Computed values

Experiment gives CuGaO2 (delafossite) an optical gap of 3.6 eV (direct absorption edge). 2H-copper(I) gallium oxide [P6_3/mmc] was studied in GW (G0W0 from PBE), where its computed VBM–CBM gap equals 1.90 eV. HfZr3O8 [Pmm2] (-1% biaxial strain in the (100) plane) was studied in DFT (PBEsol), where its computed VBM–CBM gap equals 4.02 eV. When unstrained InAs (sphalerite, F-43m) is measured, the band gap is 0.36 eV (at Γ). zinc-blende indium monoarsenide (-1.2% biaxial strain in the (111) plane) was studied in B3PW91, where its computed VBM–CBM gap equals 0.26 eV. Within revTPSS, TaNbAsP [Pmm2] (+0.75% biaxial strain in the (001) plane) is found to have a computed VBM–CBM gap of 0.00 eV. InGaAl2O6 [R3] (R3 order with 88% unlike pairs) was studied in BLYP+D3, where its computed VBM–CBM gap equals 3.27 eV. In experiments on Mo0.5W0.5Se2 (monolayer, P63/mmc), the optical gap is 1.57 eV (monolayer, 300 K, photoluminescence). Within HSE06@PBE, WMoSe4 [P-3m1] (-1.5% biaxial strain in the (0001) plane) is found to have a computed VBM–CBM gap of 1.36 eV. Within GW (G0W0 from PBE), CsRbCl2 [P-3m1] (+3% biaxial strain in the (0001) plane, other dimensions held) is found to have a computed VBM–CBM gap of 7.53 eV. Within HSE06@PBE, InGaSe2 [P-6m2] is found to have a computed VBM–CBM gap of 1.26 eV. Co3TlN [Pm-3m] (no spin) was studied in DFT (PBEsol), where its computed VBM–CBM gap equals 0.00 eV. BiVS4 [P2/m] (+3% biaxial strain in the (100) plane, other dimensions held) was studied in DFT-LDA, where its computed VBM–CBM gap equals 0.00 eV. TiV2 [Fd-3m] (+1.5% uniaxial strain along [111], other dimensions held) was studied in r2SCAN meta-GGA, where its computed VBM–CBM gap equals 0.00 eV. Mg2ZnO3 [C2/m] (-2% biaxial strain in the (010) plane) was studied in HSE06@PBE, where its computed VBM–CBM gap equals 4.81 eV. Within DFT (PBEsol), SnHgSeTe [Pmm2] (+1.5% uniaxial strain along [010]) is found to have a computed VBM–CBM gap of 0.00 eV. β-trigermanium tetranitride [P6_3/m] (+0.75% uniaxial strain along [1-100]) was studied in DFT (PBEsol), where its computed VBM–CBM gap equals 2.08 eV. PdPtBr4 [Pc] was studied in HSE06 hybrid DFT, where its computed VBM–CBM gap equals 2.17 eV. NaCuO [I4/mmm] was studied in DFT-LDA, where its computed VBM–CBM gap equals 1.30 eV. Within HSE06 hybrid DFT, Cd2SeTe [R3m] (+3% biaxial strain in the (0001) plane) is found to have a computed VBM–CBM gap of 1.00 eV. KY2CuS4 [Cmcm] (-1% biaxial strain in the (001) plane) was studied in HSE06 hybrid DFT, where its computed VBM–CBM gap equals 1.80 eV. CdMgS2 [P3m1] was studied in PBE0@PBE, where its computed VBM–CBM gap equals 3.55 eV. SiCO4 [Cmmm] was studied in GW (G0W0 from PBE), where its computed VBM–CBM gap equals 3.44 eV. Experimentally, SbI3 (R-3) has a band gap of 2.2 eV. Within HSE06@PBE, rhombohedral SbI3 [R-3] is found to have a computed VBM–CBM gap of 2.57 eV. Within DFT (PBEsol), FeNi2RuSi4 [Pm] (at 6 GPa) is found to have a computed VBM–CBM gap of 0.00 eV. SnZnS2 [Pm] (-4.5% biaxial strain in the (010) plane, other dimensions held) was studied in r2SCAN+rVV10, where its computed VBM–CBM gap equals 0.00 eV. GaB7N4P4 [Pmm2] was studied in rev-vdW-DF2 (remark: doubtful: the gap is so narrow that the bands may be crossed or inverted), where its computed VBM–CBM gap equals 0.13 eV.